antifluorite Rb2Te [Fm-3m], -3% uniaxial strain along [001] by DFT (PBEsol) → arithmetic mean of the Voigt and Reuss shear moduli 5.68 GPa, Young's modulus (Voigt–Reuss–Hill average) 14.95 GPa, strain energy Es 2.266 meV atom⁻¹, uniaxial stress (tension positive) -0.478 GPa, VRH Poisson's ratio 0.315
ordered HgTe0.25S0.75 [P-43m, #215] by DFT (PBE) → arithmetic mean of the Voigt and Reuss shear moduli 13.69 GPa, Young's modulus (Voigt–Reuss–Hill average) 37.32 GPa, highest Γ-point phonon frequency of the simulation cell 229.2 cm-1, enthalpy of mixing ΔH_mix from the F-43m end members HgTe and HgS 22.56 meV atom⁻¹, VRH Poisson's ratio 0.363, longitudinal wave velocity of the polycrystalline aggregate 2.963 km/s
zinc-blende InAs [F-43m] by DFT (PBEsol) → arithmetic mean of the Voigt and Reuss shear moduli 25.85 GPa, Young's modulus (Voigt–Reuss–Hill average) 67.19 GPa, second-order elastic constant C11 78.49 GPa, second-order elastic constant C12 44.49 GPa, second-order elastic constant C44 34.25 GPa, VRH Poisson's ratio 0.299 [lab value: shear modulus = 29.5 GPa (isotropic average of measured elastic constants), Young's modulus = 76 GPa (polycrystal), C11 = 83.4 GPa (single crystal, 293 K, ultrasonic), C12 = 45.4 GPa (293 K), C44 = 39.59 GPa (zincblende, 298 K, n-type, ultrasound), Poisson's ratio = 0.3]
NaInSe2 [R-3m, #166] by DFT (PBEsol) → arithmetic mean of the Voigt and Reuss shear moduli 25.40 GPa, Young's modulus (Voigt–Reuss–Hill average) 63.48 GPa, second-order elastic constant C11 89.00 GPa, second-order elastic constant C12 29.84 GPa, second-order elastic constant C13 22.39 GPa
HfTaSi [Ima2, #46] by MACE-MPA-0 (machine-learned potential) → arithmetic mean of the Voigt and Reuss shear moduli 93.33 GPa, Young's modulus (Voigt–Reuss–Hill average) 240.3 GPa, VRH Poisson's ratio 0.288, longitudinal wave velocity of the polycrystalline aggregate 5.033 km/s, transverse sound velocity vt of the polycrystalline aggregate 2.748 km/s, Debye temperature derived from elastic moduli 352.4 K
YSc2AlN4 [Cmmm, #65] by PET-OMAD-S+D3(BJ) (machine-learned potential) → arithmetic mean of the Voigt and Reuss shear moduli 137.0 GPa, Young's modulus (Voigt–Reuss–Hill average) 337.5 GPa, VRH Poisson's ratio 0.232, longitudinal wave velocity of the polycrystalline aggregate 8.890 km/s, transverse sound velocity vt of the polycrystalline aggregate 5.254 km/s, Debye temperature derived from elastic moduli 780.4 K
ferroelectric LiNbO3 by PET-OMAD-S (machine-learned potential) → arithmetic mean of the Voigt and Reuss shear moduli 68.32 GPa, Young's modulus (Voigt–Reuss–Hill average) 169.9 GPa, second-order elastic constant C11 199.9 GPa, second-order elastic constant C12 48.22 GPa, second-order elastic constant C13 68.83 GPa, second-order elastic constant C33 225.0 GPa [lab value: shear modulus = 68 GPa, Young's modulus = 170 GPa, C11 = 203 GPa (single crystal), C12 = 53 GPa (trigonal, single crystal, 298 K), C13 = 75 GPa (single crystal), C33 = 245 GPa (trigonal, single crystal, 298 K)]
Sc2Fe [I4/mcm, #140] by PET-OMAD-S (machine-learned potential) → arithmetic mean of the Voigt and Reuss shear moduli 21.64 GPa, Young's modulus (Voigt–Reuss–Hill average) 59.97 GPa, second-order elastic constant C11 127.6 GPa, second-order elastic constant C12 73.49 GPa, second-order elastic constant C13 60.43 GPa, second-order elastic constant C33 144.9 GPa
L12 PdCu3 by PET-OMAD-S (machine-learned potential) → arithmetic mean of the Voigt and Reuss shear moduli 55.69 GPa, Young's modulus (Voigt–Reuss–Hill average) 150.2 GPa, second-order elastic constant C11 203.0 GPa, second-order elastic constant C12 145.9 GPa, second-order elastic constant C44 86.85 GPa, highest Γ-point phonon frequency of the simulation cell 257.7 cm-1
NaCl-type SrO by DFT (PBEsol) → arithmetic mean of the Voigt and Reuss shear moduli 59.95 GPa, Young's modulus (Voigt–Reuss–Hill average) 148.3 GPa, second-order elastic constant C11 185.6 GPa, second-order elastic constant C12 48.15 GPa, second-order elastic constant C44 54.73 GPa, VRH Poisson's ratio 0.237 [lab value: shear modulus = 58.7 GPa, Young's modulus = 143 GPa (cubic, 293 K, polycrystal average from single-crystal data), C11 = 160.1 GPa (cubic, single crystal, 300 K), C12 = 43.5 GPa (rock salt, single crystal), C44 = 56 GPa, Poisson's ratio = 0.21 (cubic, polycrystal, 293 K)]
MgZnSSe [P3m1, #156], biaxially strained by -1.5% in the (0001) plane by DFT (PBEsol) → arithmetic mean of the Voigt and Reuss shear moduli 21.08 GPa, Young's modulus (Voigt–Reuss–Hill average) 57.05 GPa, second-order elastic constant C11 94.62 GPa, second-order elastic constant C12 50.96 GPa, second-order elastic constant C13 43.04 GPa
ordered GaP0.5Sb0.5 [P-4m2, #115] by DFT (PBEsol) → arithmetic mean of the Voigt and Reuss shear moduli 38.67 GPa, Young's modulus (Voigt–Reuss–Hill average) 96.74 GPa, second-order elastic constant C11 122.6 GPa, second-order elastic constant C12 25.61 GPa, second-order elastic constant C13 45.58 GPa, second-order elastic constant C33 103.8 GPa
InAuPdSb [P3m1] by PET-OMat-S (machine-learned potential) → arithmetic mean of the Voigt and Reuss shear moduli 17.37 GPa, Young's modulus (Voigt–Reuss–Hill average) 48.57 GPa, second-order elastic constant C11 87.86 GPa, second-order elastic constant C12 70.63 GPa, second-order elastic constant C13 68.22 GPa, second-order elastic constant C33 138.1 GPa
cubic perovskite CsCdF3 by PET-OMAD-S (machine-learned potential) → arithmetic mean of the Voigt and Reuss shear moduli 25.78 GPa, Young's modulus (Voigt–Reuss–Hill average) 67.85 GPa, second-order elastic constant C11 109.6 GPa, second-order elastic constant C12 37.47 GPa, second-order elastic constant C44 20.54 GPa, VRH Poisson's ratio 0.316 [lab value: shear modulus = 28.04 GPa (cubic perovskite, 298 K, Hill average of single-crystal elastic constants, ultrasonic pulse), C11 = 107.8 GPa (elastic wave velocities), C12 = 40.5 GPa (elastic wave velocities), C44 = 25 GPa (elastic wave velocities), Poisson's ratio = 0.307 (cubic perovskite, 298 K, Hill average of single-crystal elastic constants, ultrasonic pulse)]
ordered Cs0.25Rb0.75Br [Pm-3m, #221] by PET-OMAD-S (machine-learned potential) → arithmetic mean of the Voigt and Reuss shear moduli 6.62 GPa, Young's modulus (Voigt–Reuss–Hill average) 17.14 GPa, highest Γ-point phonon frequency of the simulation cell 97.89 cm-1, enthalpy of mixing ΔH_mix from the Fm-3m end members RbBr and CsBr 7.260 meV atom⁻¹, VRH Poisson's ratio 0.294, longitudinal wave velocity of the polycrystalline aggregate 2.542 km/s
AlSb, 0.5 GPa by DFT (PBEsol) → arithmetic mean of the Voigt and Reuss shear moduli 29.25 GPa, Young's modulus (Voigt–Reuss–Hill average) 74.77 GPa, second-order elastic constant C11 83.02 GPa, second-order elastic constant C12 42.79 GPa, second-order elastic constant C44 37.59 GPa [lab value: AlSb (F-43m) at ambient pressure: C12 = 44.27 GPa (single crystal, 300 K), C44 = 40.76 GPa (single crystal, 298 K); AlSb (ZnS type, F-43m) at ambient pressure: C11 = 89.4 GPa (single crystal, adiabatic); AlSb (zincblende, F-43m) at ambient pressure: shear modulus = 31.1 GPa (isotropic polycrystal average), Young's modulus = 79.4 GPa (isotropic polycrystal average)]